DFT results

When Cr3PtN [Pm-3m] is calculated with HSE06 hybrid DFT (remark: not the ground state; doubtful; without LO-TO splitting), the ω_max(Γ) is 722 cm^-1.
We ran r2SCAN+rVV10 on TlNbOBr4 [C2] (remark: without LO-TO splitting) and found that its ω_max(Γ) is 695 cm^-1.
When Y2RuSi2 [P4/mbm] is calculated with PET-OMAD-S (machine-learned potential) (remark: without LO-TO splitting), the ω_max(Γ) is 397 cm^-1.
We ran r2SCAN meta-GGA on Hf2TiInC [P4/mmm] (remark: without LO-TO splitting) and found that its ω_max(Γ) is 606 cm^-1.
When ordered Hf1.5Zr0.5Sn [P-4m2] is calculated with PET-OMat-S (machine-learned potential) (remark: without LO-TO splitting), the ω_max(Γ) is 210 cm^-1.
We ran r2SCAN meta-GGA on VFe3 [Pm-3m] (remark: doubtful; without LO-TO splitting) and found that its ω_max(Γ) is 329 cm^-1.
When ordered Hf0.5Zr0.5STe [Cm] (-1% biaxial strain in the (100) plane) is calculated with rVV10 (remark: without LO-TO splitting), the ω_max(Γ) is 298 cm^-1.
When Pt2Ni2CuRu3 [Fmmm] (+2% biaxial strain in the (001) plane, other dimensions held) is calculated with PET-MAD-S 1.6 (machine-learned potential) (remark: without LO-TO splitting), the ω_max(Γ) is 237 cm^-1.
When Zn6SeSTe4 [I222] (-2.4% biaxial strain in the (010) plane) is calculated with DFT (PBEsol) (remark: without LO-TO splitting), the ω_max(Γ) is 288 cm^-1.
We ran DFT (PBEsol) on BaAg2SiS4 [I222] (remark: without LO-TO splitting) and found that its ω_max(Γ) is 507 cm^-1.
We ran r2SCAN meta-GGA on AgCNS [C2/c] (remark: doubtful: it relaxed to a cell whose proportions differ from the given one's by over 8%; without LO-TO splitting) and found that its ω_max(Γ) is 2184 cm^-1. Experimentally, it has a highest zone-centre phonon of 2150 cm⁻¹ (powder, Raman).
When FeB-type titanium monosilicide [Pnma] (+1.6% biaxial strain in the (100) plane, other dimensions held) is calculated with DFT (PBEsol) (remark: without LO-TO splitting), the ω_max(Γ) is 439 cm^-1.
We ran DFT (PBEsol) on Pd7Cd [Fm-3m] (+1.2% uniaxial strain along [110]) (remark: without LO-TO splitting) and found that its ω_max(Γ) is 229 cm^-1.
When CoFeSb [P4/nmm] is calculated with PET-OMat-S (machine-learned potential) (remark: without LO-TO splitting), the ω_max(Γ) is 233 cm^-1.
We ran r2SCAN meta-GGA on monoclinic Cu2GeS3 [Cc] (+0.75% biaxial strain in the (001) plane) (remark: without LO-TO splitting) and found that its ω_max(Γ) is 391 cm^-1.
When chalcopyrite CGSe (-0.8% uniaxial strain along [100]) is calculated with HSE06 hybrid DFT (remark: without LO-TO splitting), the ω_max(Γ) is 249 cm^-1. In the lab, unstrained CuGaSe2 (I-42d) shows a highest zone-centre phonon of 257 cm⁻¹ (polarised infrared reflectivity).